Simulation summary

With PBE, we obtain for Ni4GeSi3 (R3) an average volume per atom of 12.0 Å3/atom.
With MACE-MPA-0+D3(BJ) (machine-learned potential), we obtain for GeSi<sub>3</sub>O<sub>8</sub> (P312, #149) an energy per atom referenced to the P3 atomic arrangement of -0.288 meV/atom.
Calculations on Al<sub>2</sub>Mn<sub>3</sub>Nb<sub>3</sub> (R3m, #160) with PET-OMat-S (machine-learned potential) (remark: without LO-TO splitting) yield a highest phonon wavenumber at q = 0 (without LO–TO splitting) of 333 cm⁻¹.
With bond-order (force field), we obtain for ZnCdTe<sub>2</sub> (P3m1, #156) (uniaxial strain ε = +1.5% along [11-20]) a total energy per atom referenced to zero strain of 1.138 meV/atom and an applied uniaxial stress (σ > 0 for tension) of 0.758 GPa.
With PBEsol, we obtain for sodium niobate (R3m, #160) (uniaxial strain ε = +1.6% along [0001]) a total energy per atom referenced to zero strain of 1.523 meV/atom and an applied uniaxial stress (σ > 0 for tension) of 2.607 GPa.
Calculations on bismuth antimonide (R3m, #160) (uniaxial strain ε = +4.5% along [0001]) with MACE-MPA-0 (machine-learned potential) (remark: doubtful: it relaxed to a cell whose proportions differ from the given one's by over 8%) yield a frequency of the lowest Γ-point optical mode (negative values denote imaginary frequencies) of 110.1 cm⁻¹.
With PBE, we obtain for a 2D form of SnPbO<sub>2</sub> (ΔL/L<sub>0</sub> = +2% along the in-plane direction orthogonal to a shortest lattice vector, other dimensions clamped) (remark: doubtful) a reciprocal of the direction-averaged inverse hole effective mass of 3.955 m₀.
Calculations on CuAl3 (C2/m) with LAK yield an average volume per atom of 14.9 Å3/atom.
With PBEsol, we obtain for MoWN<sub>2</sub> (Pmm2, #25) (+6.75% [010]/[100] shear strain) a density of states N(E) averaged over approximately E<sub>F</sub> ± 0.2 eV of 0.531 states/eV per atom, a Fermi-surface average of v<sub>F</sub> of 5.178 10⁵ m/s, a total energy per atom referenced to zero strain of 18.61 meV/atom and a shear stress of 8.529 GPa.
In experiments on unstrained In2Au3 (P-3m1), a = 4.537, c = 5.659 Å (X-ray diffraction). Calculations on ψ-In<sub>2</sub>Au<sub>3</sub> ((0001) biaxial strain, ε = +2.4%) with PBE yield a unit-cell edge length a of 4.808 angstrom, a c-axis length of 5.671 angstrom, a calculated density of 12.00 g cm⁻³, a mean distance to the closest neighbouring atom of 2.828 angstrom, a smallest first-neighbour distance of indium of 2.789 angstrom and a maximum distance from In to its first-shell neighbors of 3.474 angstrom.
With PET-OMAD-S+D3(BJ) (machine-learned potential), we obtain for CuAu-ordered AlGaAs2 (P-4m2) (+0.5% uniaxial strain along [100]) a total energy per atom referenced to zero strain of 0.174 meV/atom and an applied uniaxial stress (σ > 0 for tension) of 0.498 GPa.
With PBEsol, we obtain for Bi<sub>2</sub>Ni<sub>2</sub>TiMg (R3m, #160) ((0001) biaxial strain, ε = -2%) a unit-cell edge length a of 4.207 angstrom, a c-axis length of 21.50 angstrom, a calculated density of 9.186 g cm⁻³, a mean distance to the closest neighbouring atom of 2.581 angstrom, a smallest first-neighbour distance of magnesium of 2.624 angstrom and a maximum distance from Mg to its first-shell neighbors of 3.032 angstrom.
When unstrained WS2 (P63/mmc) is measured, the highest zone-centre phonon is 438.3 cm⁻¹ (powder, 300 K, infrared reflectance). Calculations on tungsten disulfide (P6<sub>3</sub>/mmc, #194) ((0001) biaxial strain, ε = +3%) with r2SCAN+D3(BJ)-ATM (remark: without LO-TO splitting) yield a highest phonon wavenumber at q = 0 (without LO–TO splitting) of 426 cm⁻¹.
With PBE+D3(BJ), we obtain for 1T-hafnium diselenide (P-3m1, #164) an elastic constant C<sub>33</sub> of 46.35 GPa, an elastic constant C<sub>44</sub> of 14.32 GPa and a ν (Hill average) of 0.204.
With PET-MAD-S 1.6 (machine-learned potential), we obtain for MgIn2S4 (Fd-3m) a frequency of the lowest Γ-point optical mode (negative values denote imaginary frequencies) of 55.17 cm⁻¹.
In experiments on Si0.5Ge0.5 (alloy, amorphous), the optical gap is 1.45 eV (film, hydrogenated a-Si,Ge:H, about 50 at.% Ge, glow discharge, Tauc plot). Calculations on SiGe (P21) with HSE06@PBE yield a computed band gap E<sub>g</sub> of 1.06 eV.